Calculated properties

Q: What does HSE give for RuIr4Ni5 [P3m1]?
A: The net magnetization is 0.53 μB per atom.

Task: estimate the r²SCAN result for La4PtNi2Pd [Pmm2].
Answer: cell parameter a 3.945 Å, unit-cell parameter b 4.467 Å, lattice constant c 10.98 Å, ρ 8.360 g/cm³ and average distance from each atom to its closest neighbor 2.956 Å

Task: estimate the r2SCAN+D3(BJ) result for ordered Mg0.25Cd0.25Zn0.5Te [P3m1] (remark: doubtful: it includes the strain energy of another functional's geometry).
Answer: formation energy from the elements -0.63 eV/atom

Task: estimate the GGA-PBEsol result for Mo2FePt9 [P4/mmm] (remark: doubtful).
Answer: N(E) within ~0.4 eV of EF 1.064 states/eV per atom, spin polarization around the Fermi energy -36.37 %, G_VRH 110.3 GPa, VRH Young's modulus 292.2 GPa, elastic stiffness constant C11 380.7 GPa and elastic stiffness constant C12 224.2 GPa

Q: What does r²SCAN give for CaIn2GeCl6 [R3]?
A: The mean atomic volume is 29.2 Å^3/atom.

Task: estimate the HSE result for Mn2N [P-31m] (remark: doubtful).
Answer: mean atomic volume 13.5 Å^3/atom

Q: What does r2SCAN-L give for Zn2AlO4 [I4/mmm] (remark: doubtful: it includes the strain energy of another functional's geometry)?
A: The formation energy from the elements is -1.63 eV/atom.

Task: estimate the revTPSS result for Cu2AlBS4 [C2].
Answer: median energy of optical excitations 5.997 eV

Q: What does HSE give for tetragonal dimagnesium titanate?
A: The calculated electronic band gap is 5.29 eV.

Q: What does GGA-PBEsol give for Ba2UCdO6 [Fm-3m]?
A: The bulk modulus B is 114 GPa.

Q: What does GGA-PBEsol give for TiRh3B [Pm-3m] (remark: without LO-TO splitting)?
A: The ω_max(Γ) is 636 1/cm.

Task: estimate the GGA-PBEsol result for Fe6GaIn [P4/mmm].
Answer: mean atomic volume 12.4 Å^3/atom

Task: estimate the SevenNet-l3i5 (machine-learned potential) result for CeLi2Au3 [P4/mmm].
Answer: bulk modulus B 60 GPa

Q: What does r²SCAN give for ZnSnS [P3m1] (lattice fixed to that of HgSnS)?
A: The N(E) within ~0.2 eV of EF is 0.368 states/eV per atom and the average vF is 5.383 10⁵ m/s.

Task: estimate the LDA result for Cu4As6N12O [I-43m].
Answer: net magnetization 0.10 μB per atom

Task: estimate the LDA result for NbMnAs [P-62m] (remark: not the ground state; doubtful: it relaxed to a cell whose proportions differ from the given one's by over 8%).
Answer: mean atomic volume 13.6 Å^3/atom

Task: estimate the GGA-PBEsol result for VMo7 [P4/mmm].
Answer: mean atomic volume 15.0 Å^3/atom

Task: estimate the r²SCAN result for ScMnC2 [P4/nmm].
Answer: N(E) within ~0.2 eV of EF 0.327 states/eV per atom, spin polarization around the Fermi energy -39.98 % and maximum local spin moment 2.135 μB

Task: estimate the GW (G0W0@r2SCAN) result for Mg5ZnSSe5 [R3].
Answer: calculated electronic band gap 4.25 eV

Q: What does GGA-PBEsol give for wurtzite-stannite Cu2CdGeS4 [Pmn21] (+0.8% uniaxial strain along [001])?
A: The effective mass of electrons is 0.10 mₑ.

Q: What does rVV10 give for VNiCl4I2 [C2/m]?
A: The mean atomic volume is 26.7 Å^3/atom.

Q: What does GGA-PBEsol give for BaCoO2 [Cmme] (ε_biax = -0.75% in the (010) plane)?
A: The largest Ba–ligand distance in the first coordination shell is 3.249 Å and the strain along the (010) plane normal is 0.502 %.

Task: estimate the r²SCAN result for RuAgF6 [P-31c] (at 20 GPa).
Answer: mean atomic volume 10.8 Å^3/atom

Task: estimate the HSE result for ordered Hg0.4Zn0.6S0.4Se0.6 [Imm2].
Answer: calculated Eg (direct) 1.022 eV and mh* (harmonic average over directions) 0.281 mₑ

Task: estimate the HSE result for ordered Mg0.5Zn0.5S0.75Se0.25 [Cmm2].
Answer: mean atomic volume 22.1 Å^3/atom

Q: What does HISS give for Cr3W6Re2 [C2/m]?
A: The mean atomic volume is 14.5 Å^3/atom.

Q: What does GGA-PBEsol give for ErNiO2 [R-3m] (remark: not the ground state)?
A: The formation energy from the elements is -2.10 eV/atom.

Task: estimate the GGA-PBEsol result for MgGaAlSe3Te [P1].
Answer: static relative permittivity 9.5

In experiments on unstrained PdS (tetragonal PdS, P42/m), the highest zone-centre phonon is 400.1 cm⁻¹ (ceramic, 10 K, Raman scattering).
Q: What does r²SCAN give for palladium monosulfide [P6_3/mmc] ((0001) in-plane biaxial strain of +2%, no out-of-plane cell relaxation) (remark: without LO-TO splitting)?
A: The ω_max(Γ) is 194 1/cm.

Measurements on unstrained BiVO4 (phase not stated) find a refractive index of 2.45 (at 670 nm, mean index).
Task: estimate the HSE06+BSE result for tetragonal zircon BiVO4 [I41/amd] (+0.8% biaxial strain in the (100) plane).
Answer: Eb (lowest direct exciton) 0.537 eV, lowest bright exciton energy 3.405 eV and real part of the complex refractive index at 589 nm with excitonic effects 2.446

Task: estimate the GGA-PBEsol result for Sn3Cd3S2Te4 [Pm].
Answer: mean atomic volume 27.2 Å^3/atom

Q: What does MACE-MPA-0 (machine-learned potential) give for Sr3Sc2O7 [I4/mmm] (ε_biax = +0.75% in the (001) plane)?
A: The strain energy per atom is 1.151 meV per atom and the mean in-plane normal stress in the tension-positive convention is 1.637 GPa.